Relaxed structures from a DFT study of interstitial Cl in PbTiO3 (P4mm)

They can include metastable forms and reference structures, such as a clean host or a free molecule. Learned potentials proposed many of the starting structures, and made any amorphous part.

A periodic cell (ClO36Pb12Ti12, charge +3), relaxed in r2SCAN with forces of up to 0.32 eV/Å left:
61
Lattice="7.6846 -3.8423 4.4826 3.8423 7.6846 -4.4826 -3.8423 7.6846 4.4826" pbc="T T T"
Pb 3.719 7.52 -4.01
O 3.795 5.708 -2.71
Ti 1.902 9.6 -2.205
Ti 1.868 5.734 -2.138
Ti 5.793 5.68 -2.136
O 1.934 3.722 -2.042
Cl 1.681 1.535 -0.548
O 5.728 5.638 -0.374
O 1.896 5.795 -0.375
O 1.959 9.572 -0.449
Pb 0.225 11.662 -0.067
Pb 0.086 7.607 0.053
Pb -0.097 3.83 0.224
Pb 3.895 3.773 0.24
Pb 7.676 3.764 0.199
Pb 7.672 7.611 0.188
Pb 3.84 7.655 0.228
Pb 3.844 11.484 0.186
O -0.029 9.593 1.619
O 1.877 11.536 1.728
O 1.822 -0.109 1.839
O 5.781 -0.076 1.804
O -0.04 1.772 1.776
O 7.7 1.853 1.808
O 1.845 3.756 1.849
O 5.739 3.756 1.8
O 9.595 3.779 1.829
O 3.838 5.698 1.821
O 7.695 5.668 1.765
O -0.055 5.766 1.79
O 1.922 7.672 1.783
O 5.796 7.659 1.848
O 3.853 9.632 1.824
O 3.796 1.814 1.871
Ti 5.813 9.643 2.099
Ti 1.863 5.718 2.163
Ti 5.758 5.717 2.194
Ti 1.86 9.594 2.152
Ti 5.763 1.831 2.267
Ti 1.907 1.859 2.303
O -2.272 6.086 3.847
O 6.147 9.972 3.842
O 6.136 -2.333 3.921
O 1.862 5.779 3.933
O 1.801 9.589 3.924
O 5.794 1.809 4.02
O 5.784 5.637 3.98
O 1.851 1.844 4.065
Pb 3.777 3.779 4.398
Pb 3.529 7.691 4.406
Pb 0.02 7.504 4.732
O 5.741 7.729 5.464
O 3.832 1.882 6.024
O 1.95 3.829 6.037
O 5.717 3.828 5.961
O 3.83 5.77 5.965
Ti 5.773 5.764 6.001
O 5.729 -0.035 6.319
O 0.009 5.693 6.392
Ti 5.696 2.029 6.551
Ti 2.036 5.648 6.655

A periodic cell (ClO69Pb23Ti23, charge +3), relaxed in r2SCAN:
116
Lattice="-11.5269 3.8423 0 0 -11.5269 4.4826 -3.8423 7.6846 8.9651" pbc="T T T"
Pb -0.126 -0.139 0.379
O -3.846 -1.913 1.736
O -9.637 0.041 1.699
O -5.784 -0.016 1.708
O -1.914 -0.043 1.725
O -11.557 1.928 1.733
O -3.82 1.874 1.691
O -7.698 1.931 1.751
O -9.693 3.801 1.751
Ti -5.792 -1.935 2.16
Ti -9.624 -1.845 2.165
Ti -9.577 1.926 2.233
Ti -5.751 1.887 2.166
Ti -1.937 1.93 2.198
Ti -1.986 -1.987 2.253
Cl -9.845 -6.15 3.84
O -5.808 -5.801 3.849
O -1.917 -5.796 3.922
O -5.824 -1.988 3.92
O -9.62 -1.758 3.926
O -5.745 1.932 3.918
O -1.958 -1.953 4.006
O -9.597 1.902 3.986
O -1.94 1.94 3.954
O -9.585 5.774 3.961
Pb -3.842 3.847 4.532
Pb -7.587 -7.816 4.577
Pb -3.863 -7.688 4.601
Pb -3.851 -3.867 4.599
Pb -11.584 -3.807 4.578
Pb -7.643 -3.845 4.583
Pb -11.51 0.009 4.6
Pb -7.692 0.011 4.572
Pb -3.85 0.019 4.626
Pb -11.526 3.882 4.627
Pb -7.674 3.896 4.599
O -5.728 -7.723 6.142
O -3.857 -5.801 6.144
O -7.701 -1.96 6.111
O -7.672 1.957 6.137
O -13.476 7.764 6.143
O -1.908 -7.731 6.154
O -11.552 -5.869 6.195
O -7.717 -5.849 6.173
O -9.639 -3.892 6.159
O -5.793 -3.879 6.157
O -1.94 -3.85 6.179
O -11.525 -1.923 6.156
O -3.854 -1.94 6.196
O -9.587 0.003 6.204
O -5.771 0.01 6.18
O -11.525 1.93 6.203
O -3.862 1.938 6.164
O -13.462 3.846 6.207
O -9.603 3.879 6.193
O -5.751 3.906 6.21
O -11.519 5.798 6.157
O -7.646 5.829 6.22
Ti -5.702 5.846 6.536
Ti -5.799 -5.798 6.6
Ti -1.918 -5.762 6.582
Ti -9.601 -1.929 6.577
Ti -5.79 -1.914 6.567
Ti -1.915 -1.907 6.593
Ti -9.574 1.933 6.59
Ti -5.779 1.978 6.587
Ti -13.453 5.841 6.576
Ti -9.576 5.821 6.579
Ti -9.599 -5.766 6.686
O -13.431 -1.953 8.333
O -9.582 -1.929 8.345
O -5.843 -1.897 8.325
O -13.429 5.952 8.313
O -5.454 6.082 8.316
O -13.792 9.91 8.282
O -5.796 -5.801 8.356
O -13.423 1.872 8.386
O -9.522 1.962 8.361
O -5.804 1.968 8.363
O -9.647 5.855 8.357
Pb -3.902 -3.893 8.808
Pb -4.095 0.085 8.836
Pb -11.272 3.941 8.812
Pb -11.421 -0.09 8.94
Pb -7.709 -3.784 9.016
Pb -11.546 -3.791 9.079
Pb -7.7 -0.009 9.075
Pb -7.645 3.791 9.097
Pb -3.824 3.853 9.052
Pb -11.52 7.636 9.063
Pb -7.694 7.67 9.068
O -13.441 3.932 9.943
O -13.468 0.013 10.345
O -3.85 -1.865 10.362
Ti -13.435 1.94 10.414
O -3.853 -5.713 10.457
O -5.72 -3.824 10.454
O -11.531 1.942 10.5
O -9.615 -3.805 10.63
O -9.592 0.001 10.628
O -3.832 1.906 10.647
O -7.679 1.955 10.646
O -9.608 3.857 10.592
O -11.553 5.77 10.625
O -11.542 -1.865 10.693
O -7.648 -1.938 10.701
O -5.76 -0.007 10.678
O -5.752 3.845 10.688
Ti -5.679 -1.984 11.022
Ti -13.508 -1.817 11.001
Ti -9.585 -1.917 11.116
Ti -9.622 1.917 11.054
Ti -5.751 1.891 11.129
O -13.445 3.741 11.384
O -5.435 -2.275 12.775
O -9.59 -1.934 12.879

A periodic cell (ClO36Pb12Ti12, charge +2, atomic moments summing to 0.9 μB), relaxed in r2SCAN with forces of up to 0.42 eV/Å left:
61
Lattice="7.6846 -3.8423 4.4826 3.8423 7.6846 -4.4826 -3.8423 7.6846 4.4826" pbc="T T T"
Pb 3.703 7.526 -4.263
O 3.808 5.675 -2.684
Ti 5.741 5.718 -2.168
Ti 1.901 5.779 -2.2
Ti 1.938 9.581 -2.247
O 1.923 3.714 -2.075
Cl 1.909 1.67 -0.488
O 1.935 9.589 -0.48
O 5.735 5.664 -0.407
O 1.926 5.825 -0.43
Pb 0.27 11.61 -0.035
Pb 0.091 7.583 0.056
Pb -0.08 3.804 0.192
Pb 3.891 3.799 0.237
Pb 7.659 3.779 0.184
Pb 3.838 7.644 0.216
Pb 7.669 7.612 0.193
Pb 3.851 11.498 0.177
O -0.017 9.619 1.569
O -0.015 5.745 1.711
O 1.902 11.521 1.714
O 5.765 -0.054 1.767
O 7.689 1.838 1.777
O -0.017 1.854 1.827
O 1.894 3.782 1.82
O 5.756 3.771 1.794
O 9.564 3.801 1.835
O 3.84 5.719 1.797
O 7.675 5.706 1.787
O 5.754 7.631 1.833
O 1.903 7.666 1.756
O 3.813 9.591 1.758
O 1.903 -0.086 1.907
O 3.827 1.855 1.857
Ti 1.859 9.589 2.133
Ti 5.747 9.593 2.147
Ti 1.889 5.7 2.16
Ti 5.768 5.711 2.222
Ti 1.901 1.84 2.296
Ti 5.747 1.854 2.265
O -1.936 5.836 3.883
O 1.857 5.755 3.935
O 1.821 9.586 3.913
O 5.796 9.774 3.882
O 5.87 -2.041 3.969
O 5.773 1.827 4.022
O 5.751 5.606 4.007
O 1.893 1.864 4.063
Pb 3.544 7.73 4.443
Pb 3.731 3.735 4.525
Pb 0.018 7.476 4.723
O 5.754 7.735 5.45
Ti 5.747 5.73 6.027
O 1.939 3.829 6.146
O 5.74 3.816 6.052
O 3.833 5.768 6.053
O 3.833 1.883 6.172
O 5.739 -0.036 6.265
O 0 5.687 6.325
Ti 5.751 1.95 6.577
Ti 1.95 5.698 6.691

A periodic cell (ClO69Pb23Ti23, charge +2, atomic moments summing to 0.9 μB), relaxed in r2SCAN with forces of up to 0.10 eV/Å left:
116
Lattice="-11.5269 3.8423 0 0 -11.5269 4.4826 -3.8423 7.6846 8.9651" pbc="T T T"
Pb -0.136 -0.146 0.142
O -3.85 -1.947 1.712
O -9.614 0.016 1.683
O -5.753 -0.03 1.701
O -1.951 -0.036 1.733
O -3.84 1.891 1.685
O -11.546 1.889 1.756
O -7.678 1.885 1.755
O -9.61 3.804 1.814
Ti -1.949 -1.952 2.208
Ti -5.779 -1.941 2.15
Ti -9.616 -1.85 2.156
Ti -9.615 1.937 2.213
Ti -5.747 1.874 2.185
Ti -1.916 1.896 2.171
O -5.84 -5.781 3.84
Cl -9.622 -6.017 3.908
O -1.919 -5.816 3.907
O -5.785 -1.969 3.913
O -9.619 -1.759 3.923
O -5.737 1.89 3.941
O -1.943 1.905 3.933
O -1.951 -1.941 3.965
O -9.624 1.875 3.975
O -9.602 5.769 3.964
Pb -3.843 3.847 4.54
Pb -7.587 -7.849 4.613
Pb -3.842 -7.728 4.595
Pb -3.847 -3.872 4.589
Pb -11.599 -3.838 4.607
Pb -7.632 -3.846 4.588
Pb -11.523 -0.006 4.592
Pb -7.705 -0.011 4.565
Pb -3.838 -0.006 4.601
Pb -11.541 3.844 4.607
Pb -7.692 3.861 4.558
O -3.862 -5.783 6.137
O -7.686 -1.928 6.13
O -7.685 1.928 6.123
O -3.852 1.94 6.139
O -5.774 3.86 6.121
O -11.52 5.785 6.129
O -7.678 5.781 6.125
O -13.449 7.724 6.064
O -5.741 -7.727 6.193
O -1.94 -7.712 6.165
O -11.544 -5.792 6.243
O -7.689 -5.798 6.221
O -9.608 -3.868 6.173
O -5.767 -3.864 6.159
O -1.944 -3.851 6.154
O -11.537 -1.926 6.172
O -3.845 -1.936 6.177
O -9.606 -0.005 6.172
O -5.753 0.001 6.17
O -11.545 1.914 6.194
O -13.458 3.834 6.213
O -9.616 3.85 6.152
Ti -5.777 1.952 6.546
Ti -13.451 5.815 6.55
Ti -9.589 5.794 6.544
Ti -5.797 -5.797 6.614
Ti -1.941 -5.771 6.588
Ti -9.602 -1.949 6.574
Ti -5.779 -1.927 6.575
Ti -1.929 -1.931 6.611
Ti -9.59 1.914 6.568
Ti -5.765 5.771 6.572
Ti -9.616 -5.792 6.682
O -13.472 -1.938 8.345
O -9.581 -1.929 8.342
O -5.813 -1.919 8.337
O -9.551 1.929 8.336
O -5.78 1.973 8.323
O -9.596 5.808 8.319
O -5.767 5.761 8.343
O -13.445 5.966 8.284
O -13.448 9.646 8.301
O -5.766 -5.777 8.377
O -13.458 1.819 8.4
Pb -4.107 0.078 8.84
Pb -11.26 3.92 8.83
Pb -3.918 -3.93 8.938
Pb -11.449 -0.087 8.936
Pb -11.533 -3.834 9.019
Pb -7.689 -3.809 9.026
Pb -7.729 0.014 9.04
Pb -7.617 3.838 9.067
Pb -3.823 3.831 9.066
Pb -11.553 7.662 9.056
Pb -7.712 7.658 9.084
O -13.446 3.924 9.905
O -3.85 -1.87 10.45
O -13.45 0.002 10.441
O -11.524 1.958 10.447
Ti -13.449 1.931 10.452
O -3.851 -5.748 10.605
O -9.6 -3.824 10.597
O -5.748 -3.832 10.6
O -11.516 -1.905 10.596
O -7.679 -1.905 10.625
O -9.619 0.001 10.597
O -5.776 0.018 10.584
O -7.692 1.932 10.649
O -3.834 1.904 10.629
O -9.613 3.849 10.591
O -11.548 5.752 10.63
O -5.766 3.825 10.671
Ti -13.448 -1.893 11.019
Ti -5.746 -1.923 11.037
Ti -9.628 1.92 11.048
Ti -9.597 -1.925 11.066
Ti -5.769 1.908 11.111
O -13.446 3.754 11.347
O -9.607 -1.94 12.834
O -5.703 -1.931 12.797

A periodic cell (ClO36Pb12Ti12, charge +3), relaxed in HSE06 with forces of up to 0.15 eV/Å left:
61
Lattice="7.6846 -3.8423 4.4826 3.8423 7.6846 -4.4826 -3.8423 7.6846 4.4826" pbc="T T T"
Pb 3.727 7.532 -3.98
O 3.788 5.725 -2.733
Ti 1.895 9.605 -2.2
O 1.932 3.711 -2.057
Ti 1.853 5.727 -2.139
Ti 5.802 5.676 -2.146
Cl 1.65 1.51 -0.558
O 1.951 9.574 -0.483
O 5.731 5.639 -0.423
O 1.893 5.802 -0.417
Pb 0.229 11.657 -0.041
Pb 0.087 7.603 0.087
Pb 7.666 3.776 0.229
Pb 7.663 7.619 0.228
Pb 3.854 11.472 0.22
Pb -0.091 3.825 0.255
Pb 3.892 3.781 0.265
Pb 3.85 7.662 0.274
O -0.038 9.589 1.617
O 1.872 11.534 1.727
O 1.807 -0.115 1.822
O 5.778 -0.076 1.795
O -0.049 1.752 1.766
O 7.7 1.857 1.809
O 1.842 3.759 1.842
O 5.736 3.761 1.797
O 9.603 3.775 1.804
O 3.844 5.701 1.823
O 7.69 5.664 1.777
O -0.057 5.767 1.788
O 1.924 7.675 1.777
O 3.865 9.639 1.833
O 3.794 1.811 1.86
O 5.803 7.662 1.866
Ti 5.831 9.657 2.131
Ti 1.86 5.723 2.174
Ti 5.757 5.721 2.223
Ti 1.864 9.592 2.163
Ti 5.76 1.829 2.267
Ti 1.91 1.864 2.287
O -2.274 6.081 3.821
O 6.186 10.006 3.826
O 6.142 -2.34 3.886
O 1.86 5.778 3.901
O 1.803 9.59 3.891
O 1.859 1.845 4.011
O 5.786 1.806 3.978
O 5.78 5.643 3.972
Pb 3.777 3.772 4.417
Pb 3.53 7.679 4.443
Pb 0.004 7.519 4.759
O 5.745 7.708 5.488
O 5.719 3.824 5.949
O 3.832 1.884 6.026
O 1.954 3.827 6.035
O 3.83 5.77 5.952
Ti 5.774 5.751 6.01
O 5.731 -0.04 6.317
O 0.011 5.695 6.384
Ti 5.694 2.036 6.573
Ti 2.044 5.644 6.666

A periodic cell (ClO36Pb12Ti12, charge +2, net moment 1 μB), relaxed in HSE06 with forces of up to 0.42 eV/Å left:
61
Lattice="7.6846 -3.8423 4.4826 3.8423 7.6846 -4.4826 -3.8423 7.6846 4.4826" pbc="T T T"
Pb 3.709 7.536 -4.221
O 3.799 5.675 -2.691
Ti 5.735 5.724 -2.172
Ti 1.896 5.777 -2.189
Ti 1.937 9.581 -2.241
O 1.922 3.705 -2.103
Cl 1.91 1.673 -0.507
O 1.924 5.824 -0.46
O 1.933 9.59 -0.51
O 5.731 5.662 -0.449
Pb 0.279 11.611 -0.004
Pb 0.091 7.579 0.08
Pb -0.065 3.801 0.233
Pb 7.657 3.787 0.225
Pb 7.665 7.614 0.229
Pb 3.852 11.496 0.206
Pb 3.881 3.799 0.277
Pb 3.845 7.643 0.252
O -0.023 9.615 1.554
O -0.016 5.746 1.708
O 1.901 7.665 1.741
O 1.899 11.52 1.713
O 5.764 -0.054 1.76
O 7.688 1.838 1.774
O -0.021 1.853 1.828
O 1.894 3.786 1.825
O 5.755 3.776 1.791
O 9.566 3.796 1.832
O 3.84 5.719 1.8
O 7.668 5.707 1.793
O 5.755 7.627 1.835
O 3.815 9.595 1.753
O 1.903 -0.088 1.895
O 3.828 1.854 1.853
Ti 1.859 9.584 2.137
Ti 1.888 5.701 2.175
Ti 5.764 5.711 2.244
Ti 5.752 9.592 2.159
Ti 1.899 1.838 2.296
Ti 5.744 1.858 2.27
O 5.874 -2.042 3.921
O -1.935 5.844 3.854
O 1.853 5.766 3.91
O 1.817 9.584 3.875
O 5.799 9.759 3.856
O 5.774 1.829 3.987
O 1.892 1.864 4.028
O 5.753 5.61 3.995
Pb 3.731 3.731 4.545
Pb 3.543 7.738 4.469
Pb 0.01 7.493 4.773
O 5.756 7.707 5.459
O 5.744 3.821 6.048
Ti 5.749 5.722 6.028
O 3.844 5.765 6.039
O 1.941 3.828 6.139
O 3.839 1.888 6.167
O 5.743 -0.038 6.256
O 0 5.691 6.318
Ti 5.753 1.949 6.589
Ti 1.955 5.695 6.681

A periodic cell (ClO36Pb12Ti12, charge +3), relaxed in DD-RSH-CAM:
61
Lattice="7.6846 -3.8423 4.4826 3.8423 7.6846 -4.4826 -3.8423 7.6846 4.4826" pbc="T T T"
Pb 3.714 7.533 -3.976
O 3.785 5.732 -2.742
Ti 5.806 5.679 -2.155
Ti 1.895 9.604 -2.203
O 1.932 3.711 -2.063
Ti 1.848 5.722 -2.144
Cl 1.633 1.504 -0.563
O 1.952 9.573 -0.497
O 5.731 5.634 -0.444
O 1.897 5.806 -0.435
Pb 0.239 11.666 -0.03
Pb 0.095 7.595 0.096
Pb 7.656 7.626 0.244
Pb 3.859 11.466 0.23
Pb -0.096 3.833 0.275
Pb 3.9 3.787 0.289
Pb 7.66 3.78 0.252
Pb 3.856 7.666 0.288
O -0.039 9.59 1.611
O 1.872 11.536 1.728
O 1.802 -0.116 1.808
O 5.782 -0.075 1.797
O -0.051 1.743 1.761
O 7.695 1.857 1.821
O 1.842 3.76 1.836
O 5.738 3.765 1.802
O 9.607 3.772 1.795
O 3.851 5.708 1.822
O 7.683 5.664 1.793
O -0.054 5.771 1.783
O 1.925 7.673 1.768
O 3.872 9.639 1.822
O 3.794 1.809 1.852
O 5.806 7.66 1.874
Ti 5.84 9.662 2.144
Ti 1.862 5.722 2.175
Ti 5.755 5.721 2.241
Ti 1.865 9.592 2.157
Ti 5.754 1.828 2.272
Ti 1.911 1.866 2.28
O -2.273 6.081 3.804
O 6.198 10.013 3.825
O 6.147 -2.342 3.87
O 1.869 5.782 3.887
O 1.804 9.594 3.871
O 1.863 1.846 3.992
O 5.775 1.804 3.973
O 5.772 5.645 3.985
Pb 3.773 3.765 4.421
Pb 3.515 7.675 4.461
Pb 0.012 7.514 4.78
O 5.745 7.7 5.494
O 3.83 1.888 6.03
O 1.956 3.823 6.041
O 5.718 3.825 5.951
Ti 5.774 5.75 6.003
O 3.829 5.768 5.953
O 5.727 -0.045 6.309
O 0.011 5.692 6.379
Ti 5.694 2.035 6.574
Ti 2.044 5.641 6.665

A periodic cell (ClO36Pb12Ti12, charge +2, net moment 1 μB), relaxed in DD-RSH-CAM with forces of up to 0.19 eV/Å left:
61
Lattice="7.6846 -3.8423 4.4826 3.8423 7.6846 -4.4826 -3.8423 7.6846 4.4826" pbc="T T T"
Pb 3.706 7.541 -4.206
O 3.802 5.686 -2.697
Ti 5.738 5.718 -2.175
Ti 1.895 5.768 -2.193
Ti 1.938 9.581 -2.23
O 1.919 3.713 -2.11
Cl 1.902 1.654 -0.497
O 5.733 5.66 -0.468
O 1.921 5.828 -0.476
O 1.938 9.59 -0.518
Pb 0.269 11.604 0.009
Pb 0.096 7.582 0.104
Pb -0.064 3.798 0.245
Pb 7.651 3.788 0.243
Pb 3.849 11.484 0.22
Pb 3.88 3.797 0.286
Pb 3.843 7.641 0.27
Pb 7.669 7.611 0.252
O -0.018 9.618 1.55
O -0.015 5.743 1.707
O 1.906 7.662 1.741
O 3.817 9.592 1.75
O 1.902 11.522 1.709
O 5.758 -0.052 1.757
O -0.02 1.847 1.829
O 7.685 1.844 1.776
O 1.893 3.787 1.831
O 5.751 3.779 1.801
O 9.571 3.796 1.822
O 3.843 5.717 1.809
O 7.669 5.703 1.801
O 5.758 7.625 1.834
O 1.906 -0.09 1.895
O 3.83 1.85 1.855
Ti 1.857 9.585 2.131
Ti 1.885 5.702 2.18
Ti 5.753 9.594 2.152
Ti 1.899 1.841 2.296
Ti 5.746 1.856 2.275
Ti 5.765 5.713 2.252
O -1.943 5.848 3.833
O 5.811 9.764 3.837
O 5.883 -2.052 3.904
O 1.844 5.773 3.902
O 1.816 9.581 3.855
O 5.772 1.823 3.979
O 1.898 1.86 4.013
O 5.752 5.618 3.994
Pb 3.551 7.743 4.484
Pb 3.733 3.732 4.567
Pb 0.003 7.5 4.789
O 5.755 7.701 5.46
O 5.743 3.824 6.033
Ti 5.749 5.736 6.018
O 3.836 5.767 6.03
O 1.936 3.827 6.139
O 3.836 1.886 6.161
O 5.744 -0.04 6.256
O 0.002 5.695 6.304
Ti 5.752 1.958 6.583
Ti 1.961 5.694 6.678
